First-principles data

| formula | symmetry | case | measured | functional | bulk modulus B0 [GPa] |
|---|---|---|---|---|---|
| Pd | Fm-3m | - | bulk modulus 180.8 GPa (298 K, isothermal) | CHGNet 0.3.0 (machine-learned potential) | 161 |
| K2Pb2CS | P3m1 | - | - | SevenNet-l3i5 (machine-learned potential) | 18 |
| La4BiSb | Cmcm | - | - | SevenNet-l3i5 (machine-learned potential) | 51 |
| Rh2AuAg | P2/m | - | - | MACE-MPA-0 (machine-learned potential) | 165 |
| VW4Ge3Si7 | Cm | - | - | PET-OMat-S (machine-learned potential) | 191 |
| Hf3V2Al3 | P63/mcm | - | - | MACE-MPA-0 (machine-learned potential) | 127 |
| Cd2Zn6S5Se3 | P3m1 | - | - | Stillinger-Weber (force field) | 79 |
| Ga4P3As | Cm | - | - | PET-OMat-S (machine-learned potential) | 72 |
| rock-salt CsF | Fm-3m | - | bulk modulus 23.89 GPa (NaCl structure, 298 K, from single-crystal elastic constants) | PBEsol | 26 |
| MgSnZn2O4 | C2/m | - | - | SevenNet-l3i5 (machine-learned potential) | 94 |
| Sc4InN5 | Immm | - | - | r2SCAN | 207 |
| TaSi2C3 | Imm2 | - | - | SevenNet-l3i5 (machine-learned potential) | 176 |
| ZrGeO4 | Pmn21 | - | ZrGeO4 (I41/a): bulk modulus 238 GPa | CHGNet 0.3.0 (machine-learned potential) | 191 |
| MgCdZnS3 | P3m1 | - | - | SevenNet-l3i5 (machine-learned potential) | 58 |
| Au4NiAgSn6 | P3m1 | - | - | PET-OMat-S (machine-learned potential) | 70 |
| cubic RbPbI3 | - | - | - | r2SCAN | 17 |
| Pb2CuIn | P4/mmm | on the lattice of Pt2CuIn | - | PBEsol | 380 |
| Cu2InAlS4 | P-3m1 | - | - | PBEsol | 74 |
| AuSrH3 | Pm-3m | - | - | PET-OMat-S (machine-learned potential) | 73 |
| 2H delafossite CuGaO2 | - | - | CuGaO2 (delafossite, R-3m): bulk modulus 202 GPa (powder) | MACE-MPA-0 (machine-learned potential) | 131 |
| CoFeNi6 | Fm-3m | - | - | PET-OMat-S (machine-learned potential) | 169 |
| Pd3Ag3Sn2 | Pmm2 | - | - | SevenNet-l3i5 (machine-learned potential) | 114 |
| Ta2VN3 | P-6 | - | - | LDA | 323 |
| wurtzite InN | P63mc | - | bulk modulus 144 GPa (wurtzite, X-ray diffraction) | MACE-MPA-0 (machine-learned potential) | 113 |